* SnSrTeO$_{6}$ [P312]: MACE-MPA-0+D3(BJ) (machine-learned potential) elastic constant C$_{44}$ 35.72 GPa, ν$_{H}$ 0.291, v$_{L}$ (polycrystal) 5.241 km/s, speed of sound (shear waves, polycrystal) 2.848 km/s, θ$_{D}$ from the mean sound velocity 384.5 K
* Au$_{4}$ScCa [P4/mmm]: SevenNet-l3i5 (machine-learned potential) elastic constant C$_{44}$ 30.52 GPa, ν$_{H}$ 0.359, v$_{L}$ (polycrystal) 3.086 km/s, speed of sound (shear waves, polycrystal) 1.445 km/s, θ$_{D}$ from the mean sound velocity 177.8 K
* CuNiCo$_{2}$ [P3m1]: SevenNet-0 (machine-learned potential) elastic constant C$_{44}$ 37.26 GPa, ν$_{H}$ 0.332, v$_{L}$ (polycrystal) 5.034 km/s, speed of sound (shear waves, polycrystal) 2.523 km/s, θ$_{D}$ from the mean sound velocity 376.2 K
* FePt4 [I4/m]: EAM (force field) elastic constant C$_{44}$ 98.99 GPa, ν$_{H}$ 0.379, v$_{L}$ (polycrystal) 4.404 km/s, speed of sound (shear waves, polycrystal) 1.944 km/s, θ$_{D}$ from the mean sound velocity 270.4 K
* Mn8Co [I4/mmm]: MEAM (force field) (remark: not the ground state) elastic constant C$_{44}$ 63.97 GPa, ν$_{H}$ 0.366, v$_{L}$ (polycrystal) 5.154 km/s, speed of sound (shear waves, polycrystal) 2.367 km/s, θ$_{D}$ from the mean sound velocity 344.5 K
* Fe2CrCSn [P4/mmm]: MACE-MPA-0 (machine-learned potential) elastic constant C$_{44}$ 64.32 GPa, ν$_{H}$ 0.267
* tetragonal TiSrO$_{3}$: GGA-PBEsol elastic constant C$_{44}$ 46.19 GPa, ν$_{H}$ 0.311, v$_{L}$ (polycrystal) 7.450 km/s, speed of sound (shear waves, polycrystal) 3.901 km/s, θ$_{D}$ from the mean sound velocity 570.6 K [measured: Debye temperature 495 K (single crystal, calorimetric, relaxation calorimetry); TiSrO3 (Pm-3m): Poisson's ratio 0.23; TiSrO3 (perovskite, Pm-3m): longitudinal speed of sound 8.03 km/s (isotropic aggregate), transverse speed of sound 4.778 km/s (298 K, Hill average of single-crystal elastic constants, ultrasonic pulse)]
* Cd$_{2}$CsBO$_{3}$Cl$_{2}$ [R32]: SevenNet-l3i5 (machine-learned potential) elastic constant C$_{44}$ 4.88 GPa, largest normal-mode wavenumber at the simulation cell's Brillouin-zone center 1171 cm-1, ν$_{H}$ 0.323, v$_{L}$ (polycrystal) 3.175 km/s, speed of sound (shear waves, polycrystal) 1.624 km/s, θ$_{D}$ from the mean sound velocity 177.3 K
* Co3CuAl3 [R3m]: SevenNet-0 (machine-learned potential) elastic constant C$_{44}$ 47.00 GPa, ν$_{H}$ 0.369
* AlAgSe$_{2}$ [P-4m2]: r2SCAN meta-GGA elastic constant C$_{44}$ 20.05 GPa, ν$_{H}$ 0.364, v$_{L}$ (polycrystal) 4.133 km/s, speed of sound (shear waves, polycrystal) 1.912 km/s, θ$_{D}$ from the mean sound velocity 220.7 K
* Ta₃KRb₂O₉ [No. 156]: MACE-MPA-0 (machine-learned potential) elastic constant C$_{44}$ 34.52 GPa, largest normal-mode wavenumber at the simulation cell's Brillouin-zone center 851.0 cm-1, ν$_{H}$ 0.321, v$_{L}$ (polycrystal) 4.650 km/s, speed of sound (shear waves, polycrystal) 2.389 km/s, θ$_{D}$ from the mean sound velocity 334.3 K
* In$_{4}$AuPdLa$_{12}$ [P-62m]: MACE-MPA-0 (machine-learned potential) elastic constant C$_{44}$ 18.54 GPa, largest normal-mode wavenumber at the simulation cell's Brillouin-zone center 119.9 cm-1, ν$_{H}$ 0.285, v$_{L}$ (polycrystal) 2.643 km/s, speed of sound (shear waves, polycrystal) 1.450 km/s, θ$_{D}$ from the mean sound velocity 151.6 K